MgCuPI in Pmm2, neutral Cu-on-P antisite, 32-atom cell, from the pure elements by PBEsol → formation energy E_f 1.1 eV
Cr₂Co₂Ni₃Pt in Fmmm, orthorhombic by PBEsol+DMFT → largest persistent d-electron local moment in the paramagnet 2.069 μ_B, maximum instantaneous local moment of a d shell 2.824 μ_B
InNiO₃ (11-20) surface in R3c, rhombohedral, 5.2 Å thick film by r2SCAN+rVV10 → total magnetic moment per atom 0.2 Bohr magnetons per atom
Y8GeAs3Te4 in R-3m, Se substituting for Te (site 1 of 2), 1 in 8 by r2SCAN → a-axis lattice constant 8.402 Å, cell length c 21.07 Å, mean distance between the dopant and its 6 nearest neighbours 3.060 Å, volume change per atom -1.149 %
LaCoAl in C2/m, monoclinic by SevenNet-0 (machine-learned potential) → ΔEf -0.5 eV/atom
Ge₂MnSe₄ in R-3m, rhombohedral, Fe at the Mn position, sublattice concentration 1/4 by HISS → M_tot per cell 15.65 μ_B, maximum local spin moment 4.345 μ_B
Ni₆In₂C (111) surface in Fm-3m, cubic, 13.0 Å thick film by PBEsol → density of states within about 0.2 eV of the Fermi energy 0.588 states/eV per atom
lapieite (CuNiSbS₃), (001) surface, 12.1 Å thick film by r2SCAN+rVV10 → electron affinity 4.6 eV
InAlO3 in R3, Zn substituting for Al (site 2 of 2), 1 in 8 by PBEsol → substitution energy 5.7 eV
HfTi₂Cu₄Si₄ in Imm2, orthorhombic by r2SCAN → ΔEf -0.5 eV/atom
Ti2PdCu2Zn2 in R-3m, (10-11) surface, 3.6 Å film by HSE06 → density of states within about 0.2 eV of the Fermi energy 0.375 states/eV per atom, spin polarisation in the vicinity of the Fermi level -16.85 %, maximum local spin moment 1.106 μ_B
Ta₃MnRu₂ in P4/mmm, tetragonal by PBEsol → K0 265 GPa
Nb₁₁ReAl₄ in Cc, monoclinic, distant pair by HSE06 → density of states within about 0.4 eV of the Fermi energy 0.869 states/eV per atom
SrLa₂Ag₂Al₇ in C2/m, monoclinic, In at the Ag position, sublattice concentration 1/6 by SG4 → density of states within about 0.4 eV of the Fermi energy 0.404 states/eV per atom
Na₂Tl₃Br₅ (110) surface in C2/m, monoclinic, 8.4 Å thick film by HSE06 → calculated bandgap 3.9 eV
AgAlSe₂O₈ in C2/m, monoclinic, Ge at the Al position, sublattice concentration 1/4 by r2SCAN → a-axis lattice constant 8.133 Å, unit cell dimension b 5.362 Å, cell length c 7.252 Å, mean distance between the dopant and its 6 nearest neighbours 1.932 Å, volume change per atom 1.522 %
La₂Zn₆Ge₃ (10-10) surface in P-62m, hexagonal, 19.7 Å thick film by BEEF-vdW (remark: doubtful: it includes the strain energy of another functional's geometry) → γ_surf 1.0 J/m2
Cs₂Hg₃Se₄ in C2/m, monoclinic, neutral Cs vacancy defect, 36-site supercell by PBEsol → average outward movement of the atoms coordinating the defect site -0.179 Å, maximum host-atom displacement 1.001 Å
cadmium germanium phosphide chalcopyrite by PBEsol → cell volume per atom 22 Å3/atom [experimental value: volume = 22.15 Å³/atom (diffraction)]
Zr₂Co₂Au (100) surface in P4/mbm, tetragonal, 3.4 Å thick film by r2SCAN+rVV10 → work function φ 3.9 eV
Ta12Ag2Ir13 in Cm, close pair by r2SCAN → density of states within about 0.4 eV of the Fermi energy 0.661 states/eV per atom
MnFe₂Ni (11-20) surface in R-3m, rhombohedral, 6.1 Å thick film by PET-OMat-S (machine-learned potential) → γ_surf 2.5 J/m2
awaruite (Ni₃Fe), Pd at the Fe position, sublattice concentration 1/8 by HSE06 (remark: doubtful: it includes the strain energy of another functional's geometry) → substitution energy 1.2 eV
CaAuAs (11-20) surface in P6₃mc, hexagonal, 8.8 Å thick film by PBEsol → mean NN distance 2.652 Å, slab thickness d between the centres of the outermost atoms 7.077 Å, separation of the closest pair of atoms 2.468 Å
BaTlSb in P6₃mc, hexagonal by PBEsol → a-axis lattice constant 4.835 Å, cell length c 11.01 Å, density 6.904 g/cm^3, mean NN distance 3.193 Å, separation of the closest pair of atoms 3.098 Å
Ba₃LaTi₄O₁₂ in P4/mmm, tetragonal, Cs at the Ba position (site 2 of 3), sublattice concentration 1/6 by PET-OMAD-S (machine-learned potential) → substitution energy 3.0 eV
CoAl₅ (11-20) surface in P-3m1, trigonal, 8.4 Å thick film by PET-OMat-S (machine-learned potential) → γ_surf 1.2 J/m2
D88 Zr₅Si₃, Bi at the Zr position (8-fold site), 3.33% Bi substitution by r2SCAN → a-axis lattice constant 8.023 Å, cell length c 5.581 Å, mean distance between the dopant and its 8 nearest neighbours 2.918 Å, volume change per atom 0.853 %
MgIn₂Bi in P4/mmm, tetragonal by PBEsol (remark: doubtful) → density of states within about 0.4 eV of the Fermi energy 0.449 states/eV per atom
HfTa₂Nb₅N₈ in P1, triclinic by SCAN+rVV10 (remark: doubtful: the average over energy may be far from the value at the Fermi level itself, and can even change the other way) → density of states within about 0.4 eV of the Fermi energy 0.244 states/eV per atom
Ti₅Ga₃ in I4/mcm, tetragonal by HSE06 → calculated bandgap 0.0 eV
Sc₂Ag in C2/m, monoclinic by MACE-MPA-0 (machine-learned potential) → cell volume per atom 22 Å3/atom